Calculated properties

| crystal | symmetry | case | theory | remark | result | experiment |
|---|---|---|---|---|---|---|
| TiBaTe3 | P63/mmc | - | MS2 | doubtful: it includes the strain energy of another functional's geometry | E_form -1.14 eV per atom | - |
| BeCdSeTe | P3m1 | - | GGA-PBE | - | lowest ω_opt(Γ) (< 0 if imaginary) 49.93 cm⁻¹ | - |
| Nb2TaP3 | Cm | Cm ordering, 42% unlike pairs | GGA-PBEsol | - | near-Fermi-level density of states (DOS, window half-width ≈ 0.4 eV) 0.224 states/eV per atom; energy per atom referenced to the Cm-ordered phase with 25% unlike pairs -0.357 meV/atom | - |
| beta-GaSe | P63/mmc | +2.4% biaxial strain in the (0001) plane, other dimensions held | HSE06@PBE | - | computed Eg 1.09 eV | unstrained GaSe (P63/mmc): band gap 2.0 eV |
| PdCoFe2 | P4mm | - | MACE-MPA-0 (machine-learned potential) | - | lowest ω_opt(Γ) (< 0 if imaginary) 55.06 cm⁻¹ | - |
| ZnMg5O6 | C2/m | ε_biax = -2% in the (001) plane | GGA-PBE | - | longest center-to-vertex distance in the Mg coordination polyhedron 2.121 Å; strain component in the direction normal to (001) 1.005 % | - |
| LaSbN2Br2 | Pmm2 | - | PBE+D4 | - | E_form -0.63 eV per atom | - |
| germanium(II) oxide (GeO) | - | 2D form | GLLB-SC | - | computed Eg^dir 4.810 eV | - |